Compound; Symmetry; expt.; Method; Volume [Å³ per atom]
Li-Pd-Be compound Li3Pd3Be2; P4mm, No. 99; -; DFT-r2SCAN; 12.8
Mg2PbSnP4 (magnesium lead tin phosphide); I-4, No. 82; -; DFT-r2SCAN; 25.7
Ca2ZnN; Cmcm; -; DFT-r2SCAN; 20.4
GeSeS; P21/c; -; HSE06+D3; 24.5
Sr-Ir compound Sr3Ir; Pnma, No. 62; -; optB86b-vdW; 34.0
La2Zr3Ge4; Pnma; -; DFT-r2SCAN; 22.7
CsTm2Cu3Se5 (cesium thulium copper selenide); Cmcm, No. 63; volume 23.43 Å³/atom (diffraction); r2SCAN+rVV10; 22.9
SrLaAl3O7 (strontium lanthanum aluminum oxide); Cmm2, No. 35; -; DFT-r2SCAN; 13.6
Sr16Co7CrNb8O48; C2/m; -; r2SCAN+U; 11.8
La-Al compound LaAl5; P6/mmm, No. 191; -; DFT-r2SCAN; 20.0
Er2PbC (erbium lead carbide); P63/mmc, No. 194; -; DFT-r2SCAN; 22.0
Dy2FeC4 (dysprosium iron carbide); Ibam, No. 72; -; DFT-r2SCAN; 12.8
HoThNi2; Amm2; -; DFT-r2SCAN; 20.3
gallium orthoarsenate; C2221, No. 20; GaAsO4 (P3121): volume 13.63 Å³/atom (293 K, diffraction); DFT-r2SCAN; 14.8
PrGaO3; Pnma; -; DFT-r2SCAN; 11.7
potassium aluminum tetrafluoride; P21/m, No. 11; volume 13.58 Å³/atom (diffraction); r2SCAN+rVV10; 13.3